Calculated properties

| formula | symmetry | case | method | remark | result | measured |
|---|---|---|---|---|---|---|
| Y4NiPd2PtAs4 | Pm | - | LAK | doubtful: it includes the strain energy of another functional's geometry | ΔE_f -1.2 eV/atom | - |
| magnesium chromite | I41/amd | - | hybrid DFT (HSE06) | - | calculated width of the largest electronic gap close to E_F 4.398 eV; calculated E_gap (HOMO-LUMO) 4.398 eV; largest on-site spin moment 2.879 μ_B | ordered moment 1.63 μB (for Cr, neutron powder diffraction); MgCr2O4 (Fd-3m): band gap 3.47 eV (nanostructure, UV-vis absorbance) |
| Zr4Zn3Al | P4/mmm | (110)-oriented surface, 6.5 Å film | DFT (r2SCAN) | - | surface energy σ 1.7 J m-2 | - |
| CoPt3Ni3 | Imm2 | - | DFT (r2SCAN) | - | average volume per atom 13 A^3/atom | - |
| anatase TiO2 | I41/amd | (110) surface, 5.3 Å film | DFT (PBEsol) | - | ionization energy 7.3 eV | TiO2 (anatase, I41/amd): ionisation energy 7.3 eV (valence band maximum relative to vacuum) |
| Hf2NiCu3Al2 | P3m1 | scandium substitutional on hafnium (ScHf) (14-fold site), 1 in 8 | hybrid DFT (HSE06) | - | energy of substitution -0.2 eV | - |
| SrMgAu | Pnma | (010)-oriented surface, 4.5 Å film | DFT (r2SCAN) | - | mean nearest-neighbour distance 2.827 Å; slab thickness d between the centres of the outermost atoms 3.308 Å; shortest interatomic distance 2.696 Å | - |
| RuCu4Au4 | I4/mmm | - | hybrid DFT (HSE06) | - | near-Fermi-level density of states (DOS, window half-width ≈ 0.4 eV) 0.347 states/eV per atom; spin polarisation near the Fermi level -42.58 %; largest on-site spin moment 1.829 μ_B | - |
| FrAlGe | P4/nmm | (100) surface, 10.8 Å film | TASK | doubtful: the average over energy may be far from the value at the Fermi level itself, and can even change the other way | near-Fermi-level density of states (DOS, window half-width ≈ 0.2 eV) 0.100 states/eV per atom | - |
| Be2Ru | P63/mmc | (10-10)-oriented surface, 7.5 Å film | r²SCAN+SOC | - | near-Fermi-level density of states (DOS, window half-width ≈ 0.2 eV) 0.672 states/eV per atom | - |
| ordered In0.5Ga0.5Se | P-6m2 | - | DD-RSH-CAM | - | calculated width of the largest electronic gap close to E_F 1.534 eV; calculated E_gap (HOMO-LUMO) 1.534 eV | - |
| CoAg | R-3m | ruthenium substitutional on cobalt (RuCo), 1 in 16 | DFT (r2SCAN) | - | near-Fermi-level density of states (DOS, window half-width ≈ 0.4 eV) 0.592 states/eV per atom; spin polarisation near the Fermi level -56.23 %; total spin moment per cell 28.99 μ_B; largest on-site spin moment 2.034 μ_B | - |